According to GGA-PBE, Ti2MoCN2 (space group Imm2) (on the lattice of Ti2HfCN2) has a calculated band gap of 0.00 eV.
At the LDA level, N2TaW (space group P3m1) (-2% uniaxial strain along [0001]) shows a density of states within about 0.2 eV of the Fermi level of 0.654 states/eV per atom, a mean Fermi velocity of 3.162 10⁵ m/s, an energy relative to the unstrained cell of 4.622 meV/atom and a uniaxial stress, positive in tension of -6.109 GPa.
According to SevenNet-0 (machine-learned potential), C6Cs2LiMnN6 (space group Fm-3m) (-3% uniaxial strain along [110], other dimensions held) has an energy relative to the unstrained cell of 1.639 meV/atom and a uniaxial stress, positive in tension of -0.916 GPa.
According to vdW-DF-C09, TiWSi4 (space group Amm2) (+2% uniaxial strain along [100], other dimensions held) has a calculated band gap of 0.00 eV.
Experimentally, Si (Ia-3) has a volume of 18.26 Å³/atom (diffraction). According to GGA-PBEsol, Si-III has a volume of 18.0 Å³ per atom.
At the SevenNet-0 (machine-learned potential) level, In4N6SiZn (space group Cm) shows a formation energy of -0.19 eV per atom.
In experiments on unstrained CeO4V (I41/amd), the volume is 14.83 Å³/atom (diffraction). According to GGA-PBE, zircon-type CeO4V (+0.8% biaxial strain in the (100) plane) has a volume of 14.8 Å³ per atom.
According to PET-OMat-S+D3(BJ) (machine-learned potential), tetragonal S2Si has a lowest optical phonon at the zone centre (negative if imaginary) of 122.6 cm⁻¹.
At the GGA-PBE level, hexagonal Si2W (space group P6_222) (-4.5% biaxial strain in the (0001) plane, other dimensions held) shows a mean distance to the nearest neighbour of 2.511 Å, a shortest distance from Si to its first shell of neighbours of 2.500 Å and a longest distance from Si to its first shell of neighbours of 2.565 Å.
According to GGA-PBE, CuS6Sr2W (space group Fm-3m) has a lattice constant a of 9.543 Å, a density of 4.700 g/cm³ and a mean distance to the nearest neighbour of 2.578 Å.
According to MACE-MPA-0 (machine-learned potential), AsSSbTe2 (space group Pm) has a volume of 31.1 Å³ per atom.
As measured, unstrained AlAs (F-43m) has a smallest direct gap of 3.02 eV. According to HSE06, cubic AlAs (on the lattice of GaAs) has a calculated smallest direct gap of 2.957 eV.